Crystal  Symmetry  Case  Theory  Remark  ω_max(Γ) [cm-1]  measured
ZrRuN2  R-3m  -1.5% uniaxial strain along [11-20]  GGA-PBEsol  without LO-TO splitting  617  -
AlSb (aluminum antimonide)  F-43m  -  PET-MAD-S 1.6+D3(BJ) (machine-learned potential)  without LO-TO splitting  310  highest zone-centre phonon = 319 cm⁻¹ (infrared reststrahlen reflectivity)
WMo  Cmmm  -1.5% biaxial strain in the (001) plane  GGA-PBEsol  without LO-TO splitting  251  -
ZrGeSi2O8  C2  -  SevenNet-l3i5+D3(BJ) (machine-learned potential)  without LO-TO splitting  1043  -
Ga5PAs4  R3m  -  GFN1-xTB (tight binding)  without LO-TO splitting  318  -
NaSbO3 (sodium antimonate)  P4/mbm  -  MACE-MPA-0 (machine-learned potential)  without LO-TO splitting  749  -
lonsdaleite-type tin  -  -  r²SCAN  without LO-TO splitting  195  Sn (beta-Sn, body-centred tetragonal, I41/amd): highest zone-centre phonon = 125.1 cm⁻¹ (300 K, Raman scattering)
ScInN2  R3m  -  PET-OMat-S (machine-learned potential)  without LO-TO splitting  565  -
Al2Ir  P4/mmm  +0.5% uniaxial strain parallel to [110]  GGA-PBEsol  without LO-TO splitting  381  -
B1 gallium nitride  -  under biaxial strain of -4.5% in the (001) plane, other dimensions fixed  SevenNet-0+D3(BJ) (machine-learned potential)  without LO-TO splitting  418  unstrained GaN (F-43m): highest zone-centre phonon = 552 cm⁻¹
InScY2N4  R3m  -  MACE-MPA-0+D3(BJ) (machine-learned potential)  without LO-TO splitting  559  -
Al2Cu  I4/mmm  at 12 GPa  GGA-PBEsol  without LO-TO splitting  335  -
MoCu2Na2O6  C2  -  PET-OMat-S (machine-learned potential)  without LO-TO splitting  707  -
Ni2PdPt  C2/m  -  EAM (force field)  without LO-TO splitting  264  -
HfSiO4 (hafnium silicate)  F-43m  -  optB86b-vdW  without LO-TO splitting  1064  HfSiO4 (I41/amd): highest zone-centre phonon = 1022 cm⁻¹ (powder, Raman spectroscopy)
Ga4TeSe3  P3m1  +1.2% uniaxial strain parallel to [11-20]  SevenNet-l3i5+D3(BJ) (machine-learned potential)  without LO-TO splitting  272  -
wurtzite H4NF  -  (0001) in-plane biaxial strain of +1%  r²SCAN  without LO-TO splitting  3181  unstrained H4NF (P63mc): highest zone-centre phonon = 2876 cm⁻¹ (powder, Raman spectroscopy)
CdCl2-type nickel chloride  R-3m  (0001) in-plane biaxial strain of +2%  DFT-LDA  without LO-TO splitting  281  -
Sr2PbZrO6  Fm-3m  at 7.5 GPa  r²SCAN  without LO-TO splitting  868  -
PdHfSi  Pnma  under 10 GPa pressure  PET-MAD-S 1.6+D3(BJ) (machine-learned potential)  without LO-TO splitting  405  -
Ni3IrSi8  Cmmm  -  SevenNet-0 (machine-learned potential)  without LO-TO splitting  334  -
Al2RuLa3O9  Cmmm  -  MACE-MPA-0 (machine-learned potential)  without LO-TO splitting  743  -
Mn2Ba2As2O  P63/mmc  -  PET-OMat-S (machine-learned potential)  not the ground state; without LO-TO splitting  433  -
NaKSe  P4/nmm  -  GGA-PBEsol  without LO-TO splitting  192  -
ZrSiS (zirconium silicon sulfide)  P4/nmm  under biaxial strain of +1.6% in the (110) plane, other dimensions fixed  PET-MAD-S 1.6 (machine-learned potential)  without LO-TO splitting  325  unstrained ZrSiS (tetragonal PbFCl-type, P4/nmm): highest zone-centre phonon = 347 cm⁻¹ (single crystal, 300 K, Raman spectroscopy)
Ta2LuLaO8  P2  -  MACE-MPA-0 (machine-learned potential)  without LO-TO splitting  772  -
chalcopyrite silver gallium selenide  -  (001) in-plane biaxial strain of -1.2%  GGA-PBEsol  without LO-TO splitting  240  unstrained AgGaSe2 (I-42d): highest zone-centre phonon = 254.8 cm⁻¹ (Raman scattering)
L12 InLa3  -  under biaxial strain of +2% in the (110) plane, other dimensions fixed  MACE-MPA-0 (machine-learned potential)  without LO-TO splitting  85  -
TiHfS4  P-3m1  (0001) in-plane biaxial strain of -1%  rev-vdW-DF2  without LO-TO splitting  359  -
Sb2SeTe2  -  sheet  DFT-LDA  without LO-TO splitting  189  -
CuYRbN2  P-4m2  -  SevenNet-0 (machine-learned potential)  without LO-TO splitting  522  -
Ga2TeSe  R3m  at 4 GPa  PBE+D3(BJ)  without LO-TO splitting  312  -